rhombohedral Cl6RbTa (space group R-3) was studied in DFT-HSE06, where its theoretical minimum direct energy gap equals 4.00 eV and its theoretical band gap including spin-orbit coupling equals 3.88 eV.
tetragonal Ag2AlInTe4 (space group I-4) was studied in HSE06+D3, where its theoretical minimum direct energy gap equals 1.68 eV, its theoretical band gap including spin-orbit coupling equals 1.45 eV, its density ρ equals 5.86 g/cm3 and its E_hull (compound itself excluded from the hull) equals 0 meV atom⁻¹.
α-hexacelsian (barium aluminosilicate) was studied in DFT-HSE06, where its theoretical minimum direct energy gap equals 6.89 eV and its theoretical band gap including spin-orbit coupling equals 6.71 eV.
ZnAlSbTe (space group R3m) was studied in DFT-HSE06, where its theoretical minimum direct energy gap equals 1.91 eV and its theoretical band gap including spin-orbit coupling equals 1.69 eV.
Within DFT-HSE06, tetragonal Ag2BGaS4 (space group I-4) is found to have a theoretical minimum direct energy gap of 3.00 eV.
Within DFT-HSE06, pyrochlore praseodymium stannate (remark: 4f levels left out) is found to have a theoretical minimum direct energy gap of 4.38 eV and a theoretical band gap including spin-orbit coupling of 4.37 eV.
orthorhombic Pm2Se3 (space group Pnma) was studied in DFT-HSE06 (remark: 4f levels left out), where its theoretical minimum direct energy gap equals 0.92 eV and its theoretical band gap including spin-orbit coupling equals 0.85 eV.
As measured, O9P2Te2 (Cc) has a band gap of 4.3 eV. monoclinic O9P2Te2 (space group Cc) was studied in DFT-HSE06, where its theoretical minimum direct energy gap equals 5.07 eV, its theoretical band gap including spin-orbit coupling equals 4.91 eV, its density ρ equals 4.40 g/cm3 and its E_hull (compound itself excluded from the hull) equals -14 meV atom⁻¹.